First-principles data

Compound	Symmetry	System	Theory	Remark	Highest-frequency Γ mode without LO–TO splitting [1/cm]	experiment
Mg2Zn4SSe5	P3m1	-	PBE	without LO-TO splitting	323	-
D03-ordered triiron aluminide	-	-	r2SCAN	without LO-TO splitting	355	-
cotunnite (lead chloride)	-	-	PBEsol	without LO-TO splitting	220	-
ZnHfO3	#161	-	SevenNet-l3i5 (machine-learned potential)	without LO-TO splitting	727	-
ThSbSe	P4/nmm	-	SevenNet-l3i5 (machine-learned potential)	without LO-TO splitting	143	-
CdI2-type hafnium disulfide	-	+3% biaxial strain in the (0001) plane, other dimensions held	MACE-MPA-0+D3(BJ) (machine-learned potential)	without LO-TO splitting	313	unstrained HfS2 (P-3m1): highest zone-centre phonon 336 cm⁻¹ (single crystal, Raman scattering)
TaWMo2As4	#25	-	PET-MAD-S 1.6 (machine-learned potential)	without LO-TO splitting	285	-
antiperovskite La3InN	#221	-3% biaxial strain in the (001) plane, other dimensions held	optB88-vdW	without LO-TO splitting	318	-
TaRu3O8	#65	-	GFN1-xTB (tight binding)	doubtful: it relaxed to a cell whose proportions differ from the given one's by over 8%; without LO-TO splitting	617	-
4H-silicon carbide	-	-3% biaxial strain in the (0001) plane	PBE	without LO-TO splitting	927	unstrained SiC (3-layer polytype, F-43m): highest zone-centre phonon 795 cm⁻¹ (Raman)
GeSnO4	Cmmm	-	PBE	without LO-TO splitting	744	-
CsCl-type LiAg	Pm-3m	-	PBE	without LO-TO splitting	315	-
WS2 (tungsten disulfide)	#194	+4.5% uniaxial strain along [1-100]	GFN1-xTB (tight binding)	without LO-TO splitting	439	unstrained WS2 (P63/mmc): highest zone-centre phonon 438.3 cm⁻¹ (powder, 300 K, infrared reflectance)
zinc-blende aluminum nitride	-	-	PBE+D3(BJ)	without LO-TO splitting	655	AlN (F-43m): highest zone-centre phonon 646 cm⁻¹ (film, infrared spectroscopic ellipsometry)
HfSiC2	#160	-	r2SCAN	without LO-TO splitting	789	-
fluorite-type lutetium dihydride	-	-2% biaxial strain in the (001) plane	r2SCAN	without LO-TO splitting	1250	unstrained LuH2 (Fm-3m): highest zone-centre phonon 1200 cm⁻¹ (powder, Raman spectroscopy)
WSSe	-	sheet	PET-OMat-S+D3(BJ) (machine-learned potential)	without LO-TO splitting	417	-
Ca3CrReSe7	#107	-	PET-OMat-S (machine-learned potential)	without LO-TO splitting	273	-
hcp gold	-	+5.4% shear strain between [1-100] and [0001]	PBE	without LO-TO splitting	132	-
HfSnS4	P-3m1	+1.6% biaxial strain in the (0001) plane	PBE+D3(BJ)	without LO-TO splitting	345	-
Fe2CoNi	#123	-	PBEsol	without LO-TO splitting	260	-
beta-tin nitride	-	-	r2SCAN+D3(BJ)	without LO-TO splitting	786	-
ordered Mo0.5W0.5S2	#187	-	LDA	without LO-TO splitting	473	-
MgGePAs	#160	-	PET-OMAD-S (machine-learned potential)	without LO-TO splitting	337	-